Calculated properties

CuZnCr4O8 (#119), (100) plane strained biaxially by +3.6%, remaining dimensions unchanged; MACE-MPA-0 (machine-learned potential) (remark: doubtful); energy relative to the unstrained cell: 28.23 meV/atom; mean in-plane stress, positive in tension: 10.91 GPa
Ba2ZrTiO6 (#38), -1% strain applied along the [100] axis; LDA+U; mean electron mass: 0.67 electron masses
Ag3Sn (#221); GGA-PBE (remark: without LO-TO splitting); top optical phonon: 135 cm⁻¹
In2SeS, sheet, +2.4% biaxial strain in its plane; BLYP (remark: doubtful); ionization potential: 5.88 eV
LaHfNO2 (#51), under 3 GPa pressure; PBE0@PBE; calculated band gap: 3.19 eV [experiment: LaHfNO2 (Pnma) at ambient pressure: band gap 3.35 eV]
GeS (#62), in the GeSe lattice; DFT-LDA; bulk modulus: 15 GPa [experiment: unstrained GeS (alpha-SnS type, Pnma): bulk modulus 40.7 GPa]
ordered Mg0.75Zn0.25O (#12); r²SCAN+rVV10; calculated smallest direct gap: 4.179 eV
TiZr2O6 (#71); revPBE (remark: doubtful: it includes the strain energy of another functional's geometry); energy of formation: -3.01 eV per atom
Zr3GeO8 (#121), +0.8% equibiaxial strain in (001); PET-OMat-S+D3(BJ) (machine-learned potential); energy relative to the unstrained cell: 2.042 meV/atom; mean in-plane stress, positive in tension: 3.665 GPa
β-MgCl2 (#164); r²SCAN+rVV10; volume: 22.1 Å³ per atom [experiment: volume 22.68 Å³/atom (diffraction)]
TiHI (P63/mmc); GGA-PBEsol; density of states within about 0.2 eV of the Fermi level: 0.881 states/eV per atom; spin polarisation near the Fermi level: 99.29 %; largest spin moment on one atom: 1.682 μB
Bi2Te3 (R-3m); PBE+D3(BJ) (remark: doubtful: the gap is so narrow that the bands may be inverted); hole mass (harmonic mean over directions): 0.055 m_e [experiment: hole mass 0.21 m_e (300 K)]
Pd3P2S8 (#164), (0001) plane strained biaxially by -1.5%, remaining dimensions unchanged; r²SCAN; hole mass (harmonic mean over directions): 1.131 m_e
RbAuC2N2 (#148), -1.6% equibiaxial strain in (0001); GGA-PBE; strain normal to the (0001) plane: 1.155 %
CdI2-type SnSe2, under 8 GPa pressure; PBE+rVV10L; lowest optical phonon at the zone centre (negative if imaginary): 151.9 cm⁻¹
MoSiC2 (P-4m2); PET-MAD-S 1.6 (machine-learned potential); bulk modulus: 192 GPa